DFT results

tetragonal CSc₂Sn₂Y₂ (I4/mmm, No. 139); PET-OMAD-S (machine-learned potential); atomic volume: 22.4 Å^3/atom
monoclinic HgPtCl₆ (mercury platinum chloride) (C2/m, No. 12); MACE-MPA-0+D3(BJ) (machine-learned potential); frequency of the lowest Γ-point optical mode (negative values denote imaginary frequencies): 15.41 1/cm
AlB2-type zirconium diboride, [0001]–[1-100] shear strain: +1.5%; DFT (r2SCAN); nearest-neighbor distance averaged over all atoms: 2.062 angstrom; minimum distance from B to its nearest neighbors: 1.829 angstrom; longest B bond length in the first coordination shell: 1.829 angstrom
monoclinic Ti₁₀CdIn intermetallic (C2/m, No. 12), uniaxial strain ∥ [100]: -1%; PET-OMAD-S (machine-learned potential) (remark: doubtful: it relaxed to a cell whose proportions differ from the given one's by over 8%; without LO-TO splitting); highest optical phonon frequency at Γ: 260 1/cm
tetragonal Fr₂CdH₄ (francium cadmium hydride) (I4/mmm, No. 139), [001]–[110] shear strain: +5.4%; HISS (remark: without LO-TO splitting); highest optical phonon frequency at Γ: 1116 1/cm
tetragonal ZrTiZn₂Si₄ (zirconium titanium zinc silicide) (P4mm, No. 99); DFT (r2SCAN); ΔEf: -0.39 eV/atom
rhombohedral CCl₂Sc₂ (R-3m, No. 166); HSE06+D3(BJ); ω_max(Γ) of the simulation cell: 630.7 1/cm
MoTlOCl4 (C2), +1.5% biaxial strain in the (100) plane, other dimensions held; rVV10; frequency of the lowest Γ-point optical mode (negative values denote imaginary frequencies): 28.01 1/cm
hexagonal W₃Ta₂C₅ (tungsten tantalum carbide) (P-6m2, No. 187); optB86b-vdW; atomic volume: 10.9 Å^3/atom
monoclinic AlAs₃In₃P (Cm, No. 8); PET-OMat-S (machine-learned potential) (remark: without LO-TO splitting); highest optical phonon frequency at Γ: 369 1/cm
trigonal Hg₅Mg₃S₆Se₂ (P3m1, No. 156); hybrid DFT (HSE06) (remark: doubtful: it includes the strain energy of another functional's geometry); ΔEf: -0.70 eV/atom
tetragonal HgSnZn₂Te₄ (mercury tin zinc telluride) (I-4, No. 82); DFT (r2SCAN) (remark: without LO-TO splitting); highest optical phonon frequency at Γ: 170 1/cm
monoclinic MgC₂ (magnesium acetylide) (C2/m, No. 12); DFT-PBEsol; frequency of the lowest Γ-point optical mode (negative values denote imaginary frequencies): 155.2 1/cm; direction-averaged optical dielectric constant: 4.697; long-wavelength index of refraction (isotropic average): 2.167
monoclinic BaTaNbO₆ (barium tantalum niobium oxide) (Cm, No. 8); DFT (r2SCAN); εs: 14.8
tetragonal AgAlSe₄Si (I-4, No. 82), uniaxial strain ∥ [001]: -2%; DFT (r2SCAN); atomic volume: 24.7 Å^3/atom
tetragonal TiPd₅Zn intermetallic (P4/mmm, No. 123); hybrid DFT (HSE06); calculated band gap: 0.00 eV
orthorhombic Fr₂Se₃ (francium selenide) (Cmc2₁, No. 36); DFT-PBEsol; Debye temperature from elastic constants: 101.3 K
orthorhombic Al₃AsIn₂P₄ (Imm2, No. 44); PET-OMat-S+D3(BJ) (machine-learned potential); K0: 75 GPa
monoclinic AlInSSe₂ (Cc, No. 9); DFT-PBEsol; atomic volume: 25.6 Å^3/atom
V2AuCu (P4/mmm); SG4; D(E) averaged from about 0.2 eV below to about 0.2 eV above EF: 1.096 states/eV per atom; Fermi-surface average of vF: 3.049 10⁵ m/s
tetragonal ZrZnAl₂ intermetallic (P4/mmm, No. 123); DFT (r2SCAN); basal-plane resistivity due to electron-phonon scattering at 300 K: 6.876 uOhm cm; e-ph resistivity at 300 K (I ∥ c): 5.870 uOhm cm; electron-phonon coupling strength λ: 0.178; electron mean free path at 300 K: 23.89 nm
cubic TiRh₂In intermetallic (Fm-3m, No. 225); hybrid DFT (HSE06); D(E) averaged from about 0.2 eV below to about 0.2 eV above EF: 0.608 states/eV per atom; Fermi-surface average of vF: 3.732 10⁵ m/s
orthorhombic Al₄S₄SeTe (Imm2, No. 44); DFT (r2SCAN) (remark: without LO-TO splitting); highest optical phonon frequency at Γ: 494 1/cm
tetragonal MgScSi₂ (magnesium scandium silicide) (P4/mmm, No. 123); MACE-MPA-0 (machine-learned potential); K0: 76 GPa
trigonal CSi₅ (P3m1, No. 156); vdW-DF2; D(E) averaged from about 0.2 eV below to about 0.2 eV above EF: 0.041 states/eV per atom
orthorhombic ScAlO₃ (scandium aluminate) (Pmc2₁, No. 26); DFT-PBEsol (remark: without LO-TO splitting); highest optical phonon frequency at Γ: 871 1/cm
HgZn5S4Te2 (Cm); Stillinger-Weber (force field); frequency of the lowest Γ-point optical mode (negative values denote imaginary frequencies): 61.53 1/cm
NbSeS4 (C2/c); rev-vdW-DF2; atomic volume: 22.2 Å^3/atom
cubic YAg₅ intermetallic (F-43m, No. 216); HISS (remark: without LO-TO splitting); highest optical phonon frequency at Γ: 242 1/cm
alpha-tin (Fd-3m, No. 227), biaxially strained by -2.4% in the (001) plane; DFT (r2SCAN); atomic volume: 34.5 Å^3/atom [experiment: unstrained Sn (Fd-3m): volume = 34.19 Å³/atom (diffraction)]
rhombohedral Pb₅SSe₂Te₂ (R3m, No. 160); DFT (r2SCAN); atomic volume: 30.9 Å^3/atom
cubic Sr₂AuP (strontium gold phosphide) (Fm-3m, No. 225); PET-MAD-S 1.6 (machine-learned potential); atomic volume: 26.4 Å^3/atom